Simulation summary

When MoReSi2 (space group P4mm) is calculated with r²SCAN, the mass density is 10.35 g cm⁻³, the decomposition energy (negative if stable) is 32 meV atom⁻¹, the cohesive energy is 5.94 eV atom⁻¹ and the density of states at the Fermi energy is 0.28 per eV per atom.
When MgCu2Si2 (space group I4/mmm) is calculated with PBEsol, the E_f is -0.12 eV atom⁻¹.
When B4C3 (space group R-3m) is calculated with r²SCAN, the volume is 8.2 Å^3/atom.
When NiSiO4 (space group P-3m1) is calculated with r2SCAN+U, the shear modulus is 34 GPa and the Young's modulus E is 86 GPa.
When Re4IrAl2 (space group I4/mmm) is calculated with r²SCAN, the theoretical Eg is 0.00 eV.
We ran r²SCAN on LiThSbO (space group P4/nmm) (temperature: 300) and found that its c-axis phonon thermal conductivity κph at T = 300 K (Boltzmann transport equation, r²SCAN meta-GGA) is 3.15 W m⁻¹ K⁻¹.
We ran HSE06 on Zn3H2Br4 (space group Fdd2) and found that its E_f is -0.67 eV atom⁻¹.
We ran r2SCAN+rVV10 on Ba3TeO6 (barium orthotellurate) (space group I4_1/a) and found that its magnetic moment per atom is 0.00 Bohr magnetons per atom.
We ran r2SCAN+rVV10 on PbInSeI (space group R3m) and found that its E_f is -0.54 eV atom⁻¹.
We ran HSE06+D3 on ordered MoSe0.5S1.5 (space group P3m1) and found that its volume is 17.1 Å^3/atom.
We ran r2SCAN+rVV10 on CdTeO3 (cadmium tellurite) (space group Pbca) and found that its shear modulus is 14 GPa and its Young's modulus E is 38 GPa.
When Sc2Ti4O11 (space group C2/c) is calculated with r²SCAN, the mass density is 4.08 g cm⁻³ and the cohesive energy is 6.87 eV atom⁻¹.
When KInO2 (space group R-3m) is calculated with r²SCAN, the E_f is -1.82 eV atom⁻¹.
When Zr5Ge3 (space group P63/mcm) (spin-orbit: if heavy) is calculated with r²SCAN, the electrical resistivity due to phonon scattering at 300 K in the direction of highest conductivity (r²SCAN plus any spin-orbit coupling correction) is 26.53 micro-ohm cm, the resistivity anisotropy ρ_max/ρ_min (r2SCAN, with any spin-orbit correction) is 2.28, the electrical resistivity due to phonon scattering at 77 K in the Ziman approximation, using r2SCAN with any correction for spin-orbit interaction is 6.23 micro-ohm cm, the temperature coefficient of the phonon-limited resistivity at 300 K (r2SCAN, with any spin-orbit correction) is 0.365 % per K, the Drude momentum relaxation time of electrons at 300 K in r2SCAN, with any spin-orbit coupling correction included is 14.9 fs and the ħω_p (r2SCAN, incl. any SOC correction) is 2.79 eV.
When Y3AlH (space group Pm-3m) is calculated with r²SCAN, the magnetic moment per atom is 0.43 Bohr magnetons per atom.
We ran r²SCAN on RuBi2 (space group Pnnm) and found that its mass density is 11.94 g cm⁻³, its cohesive energy is 3.54 eV atom⁻¹ and its density of states at the Fermi energy is 0.077 per eV per atom.
We ran r²SCAN on Fe4CoGa (space group P4/mmm) and found that its maximum local moment m_max is 2.92 μ_B, its saturation magnetic polarisation Js is 1.99 T, its absolute DOS spin polarization at EF is 43 % and its energy by which FM order is favored over the best competing order is 8 meV per magnetic atom.
When BeScAlTiO6 (space group Pna21) is calculated with HSE06, the theoretical minimum direct energy gap is 5.29 eV.
We ran r²SCAN on Zr3Be2Ge2 (space group Immm) and found that its magnetic moment per atom is 0.00 Bohr magnetons per atom.
We ran r²SCAN on Pd6ZnBi (space group P4/mmm) and found that its shear modulus is 39 GPa and its Young's modulus E is 109 GPa.
When Au2SnSb (space group P-6m2) is calculated with r²SCAN, the current spin polarization P (majority minus minority) is 0.00 %, the lowest plasma frequency ωp along any direction is 6.06 eV, the largest principal plasma frequency is 6.89 eV, the ρλ product is 11.9 10⁻¹⁶ Ω m², the resistivity–mean free path product along the most favorable axis is 11.3 10⁻¹⁶ Ω m² and the ρλ figure of merit along the least favorable axis is 13.3 10⁻¹⁶ Ω m².
When MgAl3ON3 (space group Pmn21) is calculated with a fit to the RPA's screening (on r2SCAN's bands), the screening wavenumber is 1.36 Å⁻¹.
We ran r2SCAN+rVV10 on InGa2P3 (space group I-4m2) (temperature: 300) and found that its c-axis phonon thermal conductivity κph at T = 300 K (Boltzmann transport equation, r²SCAN meta-GGA) is 34.59 W m⁻¹ K⁻¹.
We ran HSE06 on KVCl6 (space group R-3) and found that its theoretical Eg is 1.90 eV.
We ran r²SCAN on LiCu (space group Pm-3m) and found that its magnetic moment per atom is 0.00 Bohr magnetons per atom.
When a (10-13)-oriented surface of In2AlF9 (space group P321) is calculated with r²SCAN, the specific surface energy is 0.84 J/m2.
We ran HSE06 on KInSe2 (space group Pbca) and found that its theoretical minimum direct energy gap is 2.47 eV. As measured, KInSe2 (C2/c) has an optical gap of 2.71 eV (at an unstated temperature, from a Tauc plot of absorption, on a film).
We ran r2SCAN+U+rVV10 on Cu(BF4)F (space group Pnma) and found that its mass density is 3.54 g cm⁻³ and its decomposition energy (negative if stable) is -37 meV atom⁻¹.
We ran r²SCAN on Sc3Ni2Os4 (space group C2/m) and found that its mass density is 12.04 g cm⁻³, its decomposition energy (negative if stable) is 5 meV atom⁻¹, its cohesive energy is 6.43 eV atom⁻¹ and its density of states at the Fermi energy is 0.59 per eV per atom.
When a (001)-oriented surface of ordered PtHg0.2Zn0.8 (space group P4/mmm) is calculated with r²SCAN, the specific surface energy is 1.06 J/m2.
When K6Mg3As4S14 (space group I2_13) is calculated with HSE06, the theoretical Eg is 2.99 eV.
When HgIn2O4 (space group Fd-3m) (carriers: holes) is calculated with HSE06 with spin-orbit coupling where it matters, averaged at 300 K, over all directions, the average effective mass of holes with the HSE06 hybrid functional is 4.57 mₑ.